Calculated properties

We ran PET-MAD-S 1.6 (machine-learned potential) on ZrHg$_{3}$ [Pm$\bar{3}$m] and found that its volume per atom is 21.6 Å3/atom. Experiment gives it a volume of 20.79 Å³/atom (diffraction).

When Sc$_{2}$GaAlO$_{6}$ [R3] (biaxially strained by -1.5% in the (0001) plane) is calculated with DFT-PBEsol, the volume per atom is 10.1 Å3/atom.

We ran DFT-r2SCAN on SnPbSe$_{2}$ [R$\bar{3}$m] (biaxially strained by -3.6% in the (10$\bar{1}$0) plane) and found that its volume per atom is 27.2 Å3/atom.

When SrNi$_{2}$As$_{2}$ [I4/mmm] is calculated with DFT-r2SCAN, the volume per atom is 18.1 Å3/atom.

When 8H-SiC [P63mc] (-1% biaxial strain in the (0001) plane) is calculated with PET-OMAD-S (machine-learned potential), the volume per atom is 10.2 Å3/atom. When unstrained SiC (8-layer polytype, P63mc) is measured, the volume is 10.34 Å³/atom (diffraction).

When SnWO$_{5}$ [Pm] (biaxially strained by +2.25% in the (010) plane) is calculated with DFT-PBE, the volume per atom is 14.6 Å3/atom.

When CdGa2As2 [Cmmm] (at 4 GPa) is calculated with r2SCAN+D3(BJ), the volume per atom is 19.1 Å3/atom.

We ran r2SCAN+D3(BJ) on zinc tin nitride [P$\bar{6}$m2] and found that its volume per atom is 14.6 Å3/atom.

When TaNb$_{4}$VN$_{6}$ [P4/mmm] is calculated with DFT-PBEsol, the volume per atom is 10.2 Å3/atom.

We ran revPBE on Al3PAs2 [Imm2] (+2% uniaxial strain along [100]) and found that its volume per atom is 23.2 Å3/atom.

We ran DFT-PBEsol on lanthanum lutetium oxide [P3m1] ([11$\bar{2}$0] axis strained uniaxially by +0.75%) and found that its volume per atom is 14.1 Å3/atom.

We ran DFT-PBEsol on La4Ni3O10 [I4/mmm] (+1.6% biaxial strain in the (001) plane) and found that its volume per atom is 11.9 Å3/atom. In the lab, unstrained La4Ni3O10 (Cmce) shows a volume of 12.16 Å³/atom (diffraction).

When AlB$_{3}$N$_{4}$ [P$\bar{6}$m2] (at 4 GPa) is calculated with GFN1-xTB (tight binding), the volume per atom is 10.0 Å3/atom.

When TaSi$_{3}$C$_{4}$ [P3m1] ([0001] axis strained uniaxially by -1.6%) is calculated with PET-MAD-S 1.6 (machine-learned potential), the volume per atom is 11.2 Å3/atom.

We ran DFT-PBE on RbC8 [P6/mmm] (-2% biaxial strain in the (0001) plane) and found that its volume per atom is 13.8 Å3/atom.

When TiMoCu$_{2}$ [P4mm] is calculated with DFT-PBEsol, the volume per atom is 13.7 Å3/atom.

When ZrBr [R-3m] (+1.6% biaxial strain in the (0001) plane) is calculated with vdW-DF-cx, the volume per atom is 24.9 Å3/atom. When unstrained ZrBr (R-3m) is measured, the volume is 24.86 Å³/atom (diffraction).

We ran EAM (force field) on Co$_{2}$AgCu$_{2}$ [R$\bar{3}$m] (biaxially strained by +1.2% in the (0001) plane) and found that its volume per atom is 13.1 Å3/atom.

We ran PET-OMAD-S (machine-learned potential) on TaWC$_{2}$ [Pmm2] (biaxially strained by -1% in the (001) plane) and found that its volume per atom is 10.6 Å3/atom.

We ran PET-MAD-S 1.6 (machine-learned potential) on ZrPdCo2Si4 [Pm] (at 8 GPa) and found that its volume per atom is 13.1 Å3/atom.

When 2H-gallium arsenide is calculated with DFT-PBEsol, the volume per atom is 22.7 Å3/atom. Experiment gives GaAs (F-43m) a volume of 22.59 Å³/atom (diffraction).

We ran DFT-PBEsol on Sr2CrReO6 [Fm-3m] (remark: doubtful) and found that its volume per atom is 11.5 Å3/atom.

When Ta$_{2}$W$_{2}$S$_{5}$Se$_{3}$ [Cm] is calculated with optB88-vdW, the volume per atom is 20.3 Å3/atom.

When LiInC$_{12}$ [P6/mmm] is calculated with DFT-r2SCAN, the volume per atom is 11.7 Å3/atom.

When Si$_{2}$GeO$_{6}$ [C2] is calculated with PET-OMAD-S (machine-learned potential), the volume per atom is 13.1 Å3/atom.

We ran optB88-vdW on Ni4SiGe3 [Pm] and found that its volume per atom is 13.7 Å3/atom.

We ran DFT-PBE on CoIr$_{2}$NiSi$_{4}$ [Pm] and found that its volume per atom is 13.4 Å3/atom.

When Sn$_{4}$GeSi$_{7}$ [Cm] ([010] axis strained uniaxially by +1%) is calculated with DFT (LDA), the volume per atom is 23.9 Å3/atom.

We ran DFT-r2SCAN on Ni3B [Pnma] (+1.2% uniaxial strain along [010]) and found that its volume per atom is 9.2 Å3/atom. In the lab, unstrained Ni3B (Pnma) shows a volume of 9.48 Å³/atom (293 K, diffraction).

When WRu$_{3}$O$_{8}$ [C2/m] (biaxially strained by -4.5% in the (010) plane) is calculated with DFT-PBEsol, the volume per atom is 10.4 Å3/atom.

When ScHf$_{2}$Nb [Pmm2] (biaxially strained by +0.75% in the (001) plane) is calculated with DFT-PBE, the volume per atom is 21.7 Å3/atom.

We ran SevenNet-l3i5 (machine-learned potential) on CoPt$_{2}$Ni$_{3}$Si$_{6}$ [P4mm] (biaxially strained by +1% in the (001) plane) and found that its volume per atom is 12.6 Å3/atom.